Simulation summary

Compound  Symmetry  Case  Theory  Remark  Result  expt.
monoclinic AsC<sub>4</sub>Nb<sub>2</sub>PTa<sub>4</sub>  No. 8  -  WC  -  atomic volume 14.0 A^3/atom  -
tetragonal MgMnN<sub>2</sub>(110) surface  No. 122  film 4.8 angstroms in thickness  DFT-PBEsol  doubtful  average nearest-neighbour interatomic distance 1.783 Å; slab thickness between the outermost nuclei 3.566 Å; smallest interatomic separation 1.634 Å  -
columbite titanium dioxide  -  neutral Ti monovacancy, calculated in a cell of 24 atoms  DFT-r2SCAN  -  total magnetic moment per cell 4 μ_B; highest spin magnetic moment among all atomic sites 0.717 μ_B  -
hexagonal MoS<sub>4</sub>Ta  No. 187  Cl replacing S (next to 3 Mo), 25% Cl-doped  DFT-PBE  -  density of states within about 0.4 eV of the Fermi energy 0.707 states/eV per atom  -
cubic lithium (Li)  No. 229  (110) surface plane, film 7.3 angstroms in thickness  DFT-PBEsol  -  average nearest-neighbour interatomic distance 2.901 Å; slab thickness between the outermost nuclei 4.675 Å; smallest interatomic separation 2.901 Å  -
orthorhombic BaHfO<sub>6</sub>PbZr  No. 47  -  revPBE  doubtful  conduction-band effective mass 0.67 m0  -
matlockite-type BaClF  No. 129  Br replacing Cl, 1 out of 8  DFT-PBE  -  length of lattice vector a 4.459 Å; unit cell dimension c 7.380 Å; average distance from the dopant site to its 9 nearest neighbors 3.400 Å; relative change in volume per atom 1.174 %  -
BiIn<sub>2</sub>SbTe<sub>6</sub>  -  neutral In monovacancy (site 2 of 2) in a sheet, calculated in a cell of 20 atoms  PBEsol+D3(BJ)  doubtful: the moment doesn't fit the electron count, so bands are partly filled on this k-mesh  total magnetic moment per cell 0.521 μ_B; highest spin magnetic moment among all atomic sites 0.020 μ_B  -
trigonal BeSe<sub>2</sub>Zn(11-20) surface  No. 156  film 7.7 angstroms in thickness  HSE06@PBE  -  IP 6.56 eV  -
cubic CsPbCl3  Pm-3m  -  MACE-MPA-0 (machine-learned potential)  -  E<sub>f</sub> -1.64 eV per atom  -
monoclinic Co<sub>4</sub>HfMo<sub>2</sub>NbSi<sub>4</sub>  No. 6  -  SevenNet-l3i5 (machine-learned potential)  -  VRH shear modulus G 76.17 GPa; Young's modulus (Voigt–Reuss–Hill average) 203.9 GPa; maximum zone-centre phonon frequency ω<sub>max</sub> of the modelled cell 417.3 cm-1; ΔH<sub>mix</sub> relative to NbMoCo<sub>2</sub>Si<sub>2</sub> (Pmn21) and HfMoCo<sub>2</sub>Si<sub>2</sub> (Pmn21) -1.379 meV atom⁻¹; ν (Hill average) 0.339; polycrystalline longitudinal elastic wave velocity v<sub>l</sub> 6.065 km s⁻¹  -
trigonal BInSb<sub>2</sub>(11-20) surface  No. 156  film 6.1 angstroms in thickness  DFT (LDA)  doubtful  vacuum work function 4.02 eV  -
orthorhombic NbSe<sub>8</sub>W<sub>3</sub>  No. 25  P replacing Se (site 1 of 4), 12.5% P-doped  DFT (LDA)  -  density of states within about 0.4 eV of the Fermi energy 0.476 states/eV per atom  -
orthorhombic ordered Ga<sub>0.75</sub>Al<sub>0.25</sub>P  No. 38  neutral P monovacancy (next to 4 Ga), 32-atom cell, μ<sub>i</sub> = μ<sub>i</sub>(pure element)  DFT-PBE  -  energy of formation 3.40 eV  -
hexagonal AgCo(11-20) surface  No. 187  film 4.0 angstroms in thickness  DFT-PBEsol  -  average nearest-neighbour interatomic distance 2.432 Å; slab thickness between the outermost nuclei 2.879 Å; smallest interatomic separation 2.080 Å  -
perovskite-type RbNbO3  Amm2  neutral Rb vacancy, 30-atom cell  DFT-PBEsol  -  average outward breathing displacement of the defect's nearest neighbours 0.009 Å; largest atomic shift in the host crystal 0.062 Å  -
monoclinic Al<sub>5</sub>Cu<sub>3</sub>Ru<sub>2</sub>(100) surface  No. 12  film 12.1 angstroms in thickness  DFT-PBEsol  -  vacuum work function 4.60 eV  -
monoclinic ordered CdSe<sub>0.2</sub>Te<sub>0.8</sub>  No. 8  -  HSE06@PBE  -  calculated E<sub>gap</sub> 0.96 eV  CdSe0.2Te0.8 (alloy, F-43m): band gap 1.43 eV (photoluminescence)
tetragonal CuRh<sub>2</sub>Se<sub>4</sub>  No. 141  -  DFT-r2SCAN  -  density of states within about 0.4 eV of the Fermi energy 0.437 states/eV per atom  -
RuCuAl4  I422  (100) surface, 11.9 Å film  optB88-vdW  -  density of states within about 0.2 eV of the Fermi energy 0.488 states/eV per atom  -
HfZrO4  P21  (100) surface, 10.1 Å film  HSE06@PBE  -  IP 8.24 eV  -
Cd4HgTe5  Imm2  (100) surface, 6.9 Å film  DFT-PBEsol  -  average nearest-neighbour interatomic distance 2.776 Å; slab thickness between the outermost nuclei 5.059 Å; smallest interatomic separation 2.763 Å  -
Y4AsO4Cl  P2/m  -  DFT-r2SCAN  -  calculated largest spacing between adjacent energy levels near the Fermi level 1.237 eV; calculated HOMO-LUMO gap 1.237 eV  -
rhombohedral ordered W<sub>0.5</sub>Mo<sub>0.5</sub>S<sub>2</sub>  No. 160  neutral W monovacancy, calculated in a cell of 24 atoms  PBE+D3(BJ)  -  average outward breathing displacement of the defect's nearest neighbours -0.003 Å; largest atomic shift in the host crystal 0.080 Å  -